First-principles data

| crystal | space group | theory | net spin moment [μ_B/atom] | measured |
|---|---|---|---|---|
| AgCrSe2 | R3m | r2SCAN+rVV10 | 0.00 | saturation moment per atom 0.7 μB (hexagonal delafossite-type, polar R3m, single crystal, in a saturating field, pulsed-field magnetization) |